Calculated properties

Within r2SCAN, Li₂SnTeO₆ [R3] is found to have an atomic volume of 10.3 Å3/atom. Measurements on Li2SnTeO6 (Pnn2) find a volume of 10.89 Å³/atom (diffraction).
zinc-blende indium monophosphide was studied in PBE, where its atomic volume equals 26.8 Å3/atom. Experiment gives it a volume of 25.03 Å³/atom (diffraction).
ScB5As6 [Amm2] was studied in GFN1-xTB (tight binding), where its atomic volume equals 13.4 Å3/atom.
Within SCAN, InAl₅N₆ [P3m1] (at 10 GPa) is found to have an atomic volume of 10.7 Å3/atom.
cubic boron monoarsenide [F-43m] was studied in r2SCAN, where its atomic volume equals 13.7 Å3/atom. As measured, it has a volume of 13.63 Å³/atom (diffraction).
Within rev-vdW-DF2, SnBi₄Te₇ [P-3m1] is found to have an atomic volume of 34.3 Å3/atom.
Within GFN1-xTB (tight binding), Si₄C [C2/m] (at 6 GPa) is found to have an atomic volume of 16.7 Å3/atom.
Within PBEsol, Mg₅CdO₆ [Cmmm] (at 5 GPa) is found to have an atomic volume of 9.9 Å3/atom.
Within PBE, TlLuS2 [R-3m] is found to have an atomic volume of 25.5 Å3/atom.
GaIn₃As₃Sb [Pmm2] was studied in PBEsol, where its atomic volume equals 28.3 Å3/atom.
Within PBEsol, Cd3ZnTe2Se2 [Amm2] (-3.6% uniaxial strain along [001]) is found to have an atomic volume of 29.3 Å3/atom.
ordered Ge₀.₅Si₀.₅O₂ [C2] was studied in PBEsol, where its atomic volume equals 15.6 Å3/atom.
Ge2N2O [Cmc21] was studied in vdW-DF-C09, where its atomic volume equals 13.6 Å3/atom. Measurements on it find a volume of 13.68 Å³/atom (diffraction).
Within SevenNet-l3i5 (machine-learned potential), NbMo₂Se₄ [C2/m] is found to have an atomic volume of 20.0 Å3/atom.
CoNi4Cu5 [P-6m2] (at 5 GPa) was studied in EAM (force field), where its atomic volume equals 11.1 Å3/atom.
CSiO₄ [P-3m1] was studied in MACE-MPA-0+D3(BJ) (machine-learned potential), where its atomic volume equals 13.7 Å3/atom.
Cs₂Pb₂Br₃I₃ [Pmm2] was studied in PET-MAD-S 1.6 (machine-learned potential), where its atomic volume equals 46.5 Å3/atom.
Cs2GeSnCl6 [P4/mmm] was studied in PBEsol, where its atomic volume equals 31.3 Å3/atom.
ZrCrN₂ [R-3m] (at 6 GPa) was studied in PET-OMat-S (machine-learned potential), where its atomic volume equals 10.1 Å3/atom.
Within PBEsol, Sn₃SiGe₂ [Imm2] is found to have an atomic volume of 27.9 Å3/atom.
Within PET-OMat-S+D3(BJ) (machine-learned potential), AlBN₂ [P-4m2] (-3.6% biaxial strain in the (001) plane) is found to have an atomic volume of 7.6 Å3/atom.
nickel monoselenide (NiSe) [Fm-3m] was studied in LDA, where its atomic volume equals 14.3 Å3/atom. Experimentally, NiSe (P63/mmc) has a volume of 15.55 Å³/atom (diffraction).
Within EAM (force field), AlPb [R-3m] is found to have an atomic volume of 24.8 Å3/atom.
SnGe [P3m1] was studied in GFN1-xTB (tight binding), where its atomic volume equals 28.6 Å3/atom.
RbMnBi [P4/nmm] was studied in r2SCAN, where its atomic volume equals 33.8 Å3/atom.
In₃Al₃NSb₅ [P3m1] was studied in rev-vdW-DF2, where its atomic volume equals 30.0 Å3/atom.
Sr [Im-3m] was studied in r2SCAN, where its atomic volume equals 55.6 Å3/atom. In experiments on Sr (Fm-3m), the volume is 56.32 Å³/atom (diffraction).
tetragonal calcium titanium trioxide was studied in r2SCAN, where its atomic volume equals 11.2 Å3/atom. As measured, CaTiO3 (I4/mcm) has a volume of 11.76 Å³/atom (298 K, diffraction).
Within PBEsol, α-cristobalite SiO2 [P41212] (remark: doubtful) is found to have an atomic volume of 14.6 Å3/atom. Measurements on it find a volume of 14.36 Å³/atom (301 K, diffraction).
B2 ScRu [Pm-3m] was studied in PBE, where its atomic volume equals 16.5 Å3/atom. In the lab, it shows a volume of 16.43 Å³/atom (diffraction).
CuBiAsCl [R3m] (at 3 GPa) was studied in PBE+D3(BJ), where its atomic volume equals 24.8 Å3/atom.
Within r2SCAN+D3(BJ), PbSnBr₆ [P312] is found to have an atomic volume of 35.9 Å3/atom.